Task: estimate the PBEsol result for O4 Rb2 U1 (No. 139).
Answer: lowest optical-branch frequency at the BZ center (negative for an imaginary mode) 74.92 cm^-1, average electronic part of the relative permittivity 3.916, long-wavelength index of refraction (isotropic average) 1.979 and extraordinary minus ordinary refractive index -0.263

Q: What does Stillinger-Weber (force field) give for ordered ZnS0.25Te0.75 (No. 215)?
A: The volume is 26.1 Å^3/atom.

Task: estimate the DD-r2SCANH result for C6H2B2Cl2Se4 (P-1) (-2% biaxial strain in the (001) plane).
Answer: computed electronic band gap 4.95 eV

Q: What does PBEsol give for U1 V2 (No. 227)?
A: The lowest optical-branch frequency at the BZ center (negative for an imaginary mode) is 96.59 cm^-1.

Q: What does PBEsol give for Fe1 H1 O1 Se1 (No. 6) (under biaxial strain of -2% in the (010) plane)?
A: The volume is 12.3 Å^3/atom.

Q: What does SevenNet-l3i5+D3(BJ) (machine-learned potential) give for Zn2In2S5 (R3m) (-2.25% biaxial strain in the (11-20) plane)?
A: The volume is 21.6 Å^3/atom.
In experiments on unstrained Zn2In2S5 (R3m), the volume is 22.00 Å³/atom (diffraction).

Q: What does PBEsol give for Au1 Sb1 (No. 11)?
A: The density of states within about 0.2 eV of the Fermi energy is 0.415 states/eV per atom and the mean Fermi speed is 10.56 10⁵ m/s.

Q: What does vdW-DF2 give for CF4 (C2/c) (at 2 GPa)?
A: The computed smallest direct gap is 9.247 eV.

Q: What does r2SCAN+rVV10 give for As3 B7 N2 P2 (No. 8)?
A: The ΔE_f is -0.15 eV atom⁻¹.

Q: What does r²SCAN give for Au3 Hf2 Rh1 (No. 99)?
A: The reflectance at 589 nm is 44.31 %, the refractive index at a wavelength of 589 nm is 4.055, the imaginary part of the refractive index at 589 nm is 1.889 and the imaginary part of the refractive index at 193 nm is 2.506.

Task: estimate the r²SCAN result for Al2 Mn1 Pt4 V1 (No. 99) (+1.5% [100]/[001] shear strain).
Answer: net magnetization 0.00 Bohr magnetons per atom

Task: estimate the r²SCAN result for Al1 O6 Pb2 Ta1 (No. 123) (P4/mmm-ordered, unlike-pair fraction 33%).
Answer: configurational energy (Fm-3m ordering taken as zero) 10.27 meV/atom

Q: What does r²SCAN give for Cu1 Sc1 Se2 (No. 166)?
A: The computed electronic band gap is 1.20 eV.

Q: What does PBEsol give for Co1 Pt1 Ru2 Si5 (No. 156) (remark: doubtful: it relaxed to a cell whose proportions differ from the given one's by over 8%)?
A: The ΔE_f is -0.36 eV atom⁻¹.

Task: estimate the HSEsol result for Ag1 S1 Sb1 (No. 62).
Answer: computed electronic band gap 0.76 eV

Task: estimate the r²SCAN result for Al1 Co3 Ti2 (No. 123) (under biaxial strain of -2.25% in the (001) plane).
Answer: computed electronic band gap 0.00 eV